Calculated properties

crystal, symmetry, system, functional, remark, result, observed
α-HgI2, #137, "two-dimensional (2D) nanosheet, thickness of 2 layers", r2SCAN+D3(BJ), -, conduction band minimum below the vacuum level 4.5 eV, -
TiTaSi4, #38, -, DFT-r2SCAN, -, lattice parameter a 3.578 Å; b-axis lattice constant 3.534 Å; c 13.71 Å, -
K2HgO2, #139, -, DFT-PBEsol, -, formation enthalpy -1.1 eV per atom, -
YMnAl, -, "thin (100)-oriented layer, thickness: approx. 10 Å, indexing: ordered cell", DFT-PBE, -, magnetic moment per atom 0.9 Bohr magnetons per atom, -
MnSe, Fm-3m, -, DFT-PBEsol, not the ground state, atomic volume 18 A^3/atom, volume 20.66 Å³/atom (diffraction)
AlCu2InO4(11-20) surface, #164, 6.2 Å slab, DFT-PBE, -, theoretical Eg (direct) 0.495 eV, -
β-BiI, -, "Te replacing I (site 1 of 2), doped with 12.5% tellurium", r2SCAN+D3(BJ), -, lattice parameter a 14.39 Å; b-axis lattice constant 4.382 Å; c 10.56 Å; mean dopant–neighbour distance over the 2 closest atoms 2.951 Å; relative change in mean atomic volume -2.380 %, -
MgCdZnO3, #164, -, HSE06@PBE, -, theoretical largest eigenvalue gap in the neighborhood of the Fermi level 2.002 eV; theoretical electronic gap between occupied and empty levels 2.002 eV, -
InGaS2, R3m, "sheet, 2 layers", DFT (LDA), doubtful, conduction band minimum below the vacuum level 4.1 eV, -
LiSnSb(100) surface, #36, 8.5 Å slab, DFT-PBE, doubtful: it includes the strain energy of another functional's geometry, surface energy per unit area 0.3 J/m^2, -
SnSi4C5, #160, "neutral C on the Si site (site 4 of 4), 30-atom host supercell, chemical potentials taken from the elemental phases", SevenNet-l3i5 (machine-learned potential), -, ΔEf 4.7 eV, -
VSnSe4, #10, -, DFT (LDA), doubtful: it includes the strain energy of another functional's geometry, formation enthalpy -0.5 eV per atom, -
Si4Ge3C, #6, -, DFT-PBE, -, density 3.787 g/cc; average nearest-neighbor distance ⟨dNN⟩ 2.204 Å; lattice parameter a 6.484 Å; b-axis lattice constant 3.735 Å; c 6.565 Å; lattice parameter β (conventional cell) 109.3 deg, -
NbW2Si6, C2/m, "(110) surface, 8.6 Å film", DFT-PBE, -, electronic density of states near the Fermi level (within about 0.2 eV) 0.435 states/eV per atom, -
wurtzite GaP(10-10) surface, -, 13.3 Å slab, PET-MAD-S 1.6+D3(BJ) (machine-learned potential), -, surface energy per unit area 0.9 J/m^2, "GaP (zinc-blende, F-43m): surface energy 1.9 J/m² ((110) face)"
PbCdSeTe, R3m, -, DFT (LDA), -, min. optical phonon freq. at Γ (imag. as negative) 64.77 cm^-1, -
CoNi3Si8, #65, "Ge replacing Si (next to 2 Co, 2 Ni and 6 Si), 1 of 16 replaced", DFT-PBEsol, -, energy of substitution 0.7 eV, -
GeSi3O8, #12, "N replacing O (site 1 of 3), doped with 12.5% nitrogen", DFT-PBEsol, -, lattice parameter a 8.543 Å; b-axis lattice constant 5.506 Å; c 4.278 Å; mean dopant–neighbour distance over the 3 closest atoms 1.831 Å; relative change in mean atomic volume 1.762 %, -
ScHfZr2N, #36, -, PET-OMat-S (machine-learned potential), -, transverse sound velocity vt of the polycrystalline aggregate 2.796 km/s; elastic-constant Debye temperature TD 346.9 K, -
InAl3(0001) surface, #194, 5.1 Å slab, AM05, doubtful, electronic density of states near the Fermi level (within about 0.2 eV) 0.502 states/eV per atom, -
Al2NP, R-3m, -, PET-OMat-S (machine-learned potential), -, formation enthalpy -0.5 eV per atom, -
ZrSi2(001) surface, #70, 4.5 Å slab, RPBE, doubtful, electronic density of states near the Fermi level (within about 0.2 eV) 0.808 states/eV per atom, -
NbMoN2(11-20) surface, #187, 4.4 Å slab, PET-MAD-S 1.6 (machine-learned potential), -, surface energy per unit area 1.9 J/m^2, -
Zr8C3N5, #1, "neutral C vacancy (site 3 of 3), periodic cell with 32 atoms", DFT-PBEsol, -, electronic density of states near the Fermi level (within about 0.4 eV) 0.275 states/eV per atom, -
α-MoB2, P6/mmm, "(10-11) surface, 10.2 Å film", DFT-r2SCAN, -, average nearest-neighbor distance ⟨dNN⟩ 1.900 Å; extent of the slab's atomic coordinates along the surface normal 8.797 Å; minimum interatomic distance 1.644 Å, -
Ga2Al2N3P, #156, "neutral Li interstitial, 32-atom host supercell, chemical potentials taken from the elemental phases", DFT-PBEsol, -, ΔEf 1.4 eV, -
ScGa2AlN4, #111, -, MACE-MPA-0 (machine-learned potential), -, atomic volume 12 A^3/atom, -
Pd6BiSb3Se4, #8, -, DFT-PBE, -, mean interatomic distance between bismuth and its 6 nearest neighbouring atoms 3.048 Å; mean interatomic distance between antimony and its 6 nearest neighbouring atoms 2.828 Å, -
ScNbSe4, #10, "two-dimensional (2D) nanosheet, thickness of 2 layers", PBE+D3(BJ), -, electronic density of states near the Fermi level (within about 0.2 eV) 0.172 states/eV per atom, -
Ta2NbSi6(001) surface, #21, 13.1 Å slab, DFT-PBEsol, -, electronic density of states near the Fermi level (within about 0.2 eV) 0.658 states/eV per atom, -
Hg2Zn3S4Se(11-20) surface, #160, 7.9 Å slab, DFT-PBEsol, -, IP 5.9 eV, -
Hf4Ti3N7, R-3m, -, DFT-PBEsol, -, formation enthalpy -1.9 eV per atom, -